DFT results

Calculations on monoclinic RbMgAsO₄ in P2₁/m, monoclinic with HSE06 yield a computed bandgap energy of 5.54 eV. With r2SCAN+rVV10, we obtain for hexagonal U₅Mo in P6mm, hexagonal a computed bandgap energy of 0.00 eV. Calculations on rhombohedral cesium trifluoride in R-3m, rhombohedral with r2SCAN yield a computed bandgap energy of 2.79 eV. With r2SCAN+rVV10, we obtain for K2AgVSe4 in Fddd a computed bandgap energy of 0.81 eV. With HSE06, we obtain for orthorhombic PtSnSe in Pca2₁, orthorhombic a computed bandgap energy of 0.69 eV. With r2SCAN+rVV10, we obtain for BiSb3Te6 in P21/m a computed bandgap energy of 0.57 eV. In the lab, BiSb3Te6 (alloy, R-3m) shows a band gap of 0.17 eV (FTIR absorption edge). Calculations on orthorhombic MgIn₂SnO₆ in Ibca, orthorhombic with HSE06 yield a computed bandgap energy of 3.16 eV. With DD-r2SCANH with spin-orbit coupling, we obtain for orthorhombic Ga₂GeO₅ in Imm2, orthorhombic a computed bandgap energy of 5.49 eV. With HSE06, we obtain for YBi7Au8O24 in Pm a computed bandgap energy of 2.11 eV. With HSE06, we obtain for BaMnF6 in R-3m a computed bandgap energy of 5.48 eV. With DD-r2SCANH with spin-orbit coupling, we obtain for rhombohedral TlBiTi₂O₆ in R3m, rhombohedral a computed bandgap energy of 2.34 eV. Calculations on orthorhombic Na₃GaP₂ in Ibam, orthorhombic with r2SCAN+rVV10 yield a computed bandgap energy of 1.44 eV.